Compound; Symmetry; Case; measured; Functional; Remark; Result
Ca₂BiO₂(AsO₄); No. 36; -; -; r2SCAN for the defects, against the other code's G0W0 band edges; -; "p-type doping limit above the G0W0 VBM 1.48 eV; n-type doping limit below the G0W0 CBM 1.28 eV"
SrSnO3; R-3; -; SrSnO3 (Pnma): volume 13.07 Å³/atom (diffraction); DFT-r2SCAN; -; atomic volume 14.7 Å^3/atom
α-tantalum hemicarbide(011̄1); No. 164; -; -; DFT-r2SCAN; -; "ΔE_H* (r2SCAN) -1.47 eV; ΔE_Cl* (r2SCAN) -2.66 eV; E_ads(H) − E_ads(Cl) (r2SCAN) 1.19 eV"
Ga₃SiCN₃; No. 6; -; -; DFT-r2SCAN; -; "mass density 5.48 g/cm^3; energy relative to the most stable decomposition products 52 meV/atom; atomisation energy per atom 4.99 eV per atom"
GdBiSe₃ (gadolinium bismuth selenide); No. 160; -; -; r2SCAN+rVV10; -; calculated band gap E_g 1.36 eV
ordered Mg₀.₂₅Zn₀.₇₅S; No. 215; Sb substitutional on S (Sb_S); -; r2SCAN, against HSE06's band edges; -; "donor ionization energy 2.53 eV; acceptor ionization energy ΔE_A from the valence band edge 1.91 eV; deepest defect transition level, from the nearer of the VBM and CBM 1.66 eV"
Ca₂NdTaO₆ (calcium neodymium tantalum oxide); No. 7; -; -; DFT-r2SCAN; -; "mass density 6.21 g/cm^3; energy relative to the most stable decomposition products -9 meV/atom"
Hg3BeSe4; I-42m; interstitial Au; -; r2SCAN+rVV10; may include the filling of a band, with the framework broken; binding energy of an extra gold atom to the host lattice -1.43 eV
Ta-W-Mo compound Ta₄W₂Mo₃; No. 164; -; -; DFT-r2SCAN; -; atomic volume 16.6 Å^3/atom
CdIn₂GeAs₄; No. 121; -; -; r2SCAN+rVV10; -; "equilibrium crystal shape (ECS) elongation 1; equilibrium morphology flatness 1; Wulff area ratio A_{hkl}/A_total for the dominant form 52 %; average surface energy of the equilibrium crystal shape 0.722 J/m^2; 5 nm particle formation energy -0.088 eV per atom; Wadell sphericity of the Wulff polyhedron 0.94"
NaGaP (sodium gallium phosphide); No. 12; -; -; DFT-PBEsol; -; bulk modulus B 41 GPa
HgCd₂Se₃ (mercury cadmium selenide); No. 9; Cu substitutional on Hg (Cu_Hg); -; the study of a defect (r2SCAN+rVV10, against HSE06's band edges, with one trapped carrier's self-interaction removed); -; "defect formation energy at mid-gap under the most favorable growth conditions 0.38 eV; defect formation energy at mid-gap on the lowest-energy site under the most favorable growth conditions 0.38 eV"
Y-Fe compound YFe; No. 63; -; -; DFT-r2SCAN; -; atomic volume 22.1 Å^3/atom
SmCrGeO₅; No. 55; neutral O vacancy (V_O), under oxygen-rich conditions; -; r2SCAN+U; -; defect formation enthalpy ΔH_f 4.61 eV
Y₉Ga₅S₂₁ (yttrium gallium sulfide); No. 173; -; -; DFT-r2SCAN; -; ΔE_f -1.81 eV per atom
Sc-Ni-In compound ScNi₂In₂; No. 164; -; -; DFT-r2SCAN; -; magnetization M 0.00 Bohr magnetons per atom
dihafnium nitride (Hf₂N); No. 136; (111) slab; -; RPBE; -; DFT (RPBE) adsorption energy for H* -1.107 eV
Mg2Mo3O8; P63mc; -; -; DFT-HSE06; -; calculated band gap E_g 2.98 eV
Ba2Ce2O5; Pbam; -; -; DFT-r2SCAN; the magnetic order is undecided; magnetization M 0.00 Bohr magnetons per atom
CaZrSi2O7; C2; -; -; r2SCAN+rVV10; -; "rigidity modulus 66 GPa; E 172 GPa"
Ag₅Au₃S₄ (silver gold sulfide); No. 1; -; -; DFT-r2SCAN; -; "mass density 7.69 g/cm^3; energy relative to the most stable decomposition products 35 meV/atom; atomisation energy per atom 3.14 eV per atom"
Ca-Ag-In compound CaAg₅In₇; No. 44; -; -; DFT-r2SCAN; -; atomic volume 21.9 Å^3/atom
BaSc₂Te₄ (barium scandium telluride); No. 62; (100) slab; -; band alignment in G0W0 (on r2SCAN's bands); -; E_vac − E_CBM (G0W0, most stable face) 3.21 eV
CaO3; Aea2; -; -; DFT-r2SCAN; -; ΔE_f -1.54 eV per atom